Calculated properties

## tetragonal AgMg4Ti in P4/mmm, no. 123, on the lattice of Mg4ScAg
PBEsol+DMFT results
calculated energy band gap: 0.0 eV

## monoclinic Mg2PSb3Si2 in C2, no. 5
PET-OMAD-S (machine-learned potential) results
volume per atom: 27 Å3/atom

## Ta3W2 in I4/mmm
HSE06 hybrid DFT results
ΔE_f: -0.1 eV per atom

## hexagonal AuInZr in P63mc, no. 186
r2SCAN meta-GGA results
ρλ product along [001]: 47.78 10⁻¹⁶ Ω m²

## hexagonal AlPtZr in P63/mmc, no. 194
r2SCAN meta-GGA results
ΔE_f: -1.0 eV per atom

## cubic Cu7V in Fm-3m, no. 225
r2SCAN+rVV10 results
density of states N(E) averaged over approximately E_F ± 0.2 eV: 0.436 states/eV per atom
spin polarization near the Fermi level: -2.46 %
maximum site-projected spin moment: 2.257 Bohr magnetons

## trigonal MoS3SnTe in P3m1, no. 156, at 4 GPa
HSE06+D3(BJ) results
volume per atom: 19 Å3/atom

## monoclinic Al2N4ZnZr in Pm, no. 6
HSE06 hybrid DFT results
lowest q = 0 optical phonon frequency ν_opt (minus sign if imaginary): 136.1 cm^-1

## rhombohedral CdHgS4Zn2 in R3m, no. 160, -1.5% uniaxial strain along [11-20]
HSE06 hybrid DFT results
average lateral strain: 0.474 %

## monoclinic HfHgLaP3 in P21/m, no. 11, on the lattice of LaHgHfAs3
DFT (PBEsol) results
density of states N(E) averaged over approximately E_F ± 0.4 eV: 0.235 states/eV per atom

## hexagonal BaBr2 in P-62m, -1.5% uniaxial strain along [1-100]
TM results
energy difference ΔE with respect to the unstrained lattice: 0.878 meV atom⁻¹
σ_uniaxial (tensile > 0): -0.548 GPa

## monoclinic P2Pt in C2/c, no. 15
DFT (PBEsol) results
volume per atom: 16 Å3/atom
measured: P2Pt (Pa-3): volume 15.40 Å³/atom (diffraction)

## trigonal CoCu2In2 in P3m1, no. 156
PET-OMat-S (machine-learned potential) results
K_0: 94 GPa

## trigonal IPSr2 in P-3m1, no. 164
r2SCAN meta-GGA results
volume per atom: 35 Å3/atom

## monoclinic GaIn3N3Sb in Pm, no. 6
PET-MAD-S 1.6 (machine-learned potential) results
ΔE_f: 0.1 eV per atom

## trigonal F6InSbV in P3, no. 143, +2% biaxial strain in the (0001) plane
r2SCAN+rVV10 results
unit-cell edge length a: 5.959 Å
length of lattice vector c: 4.683 Å
theoretical density: 4.629 g cm⁻³
mean distance to the closest neighbouring atom: 2.080 Å
minimum distance from V to its nearest neighbors: 2.034 Å
largest V–ligand distance in the first coordination shell: 2.175 Å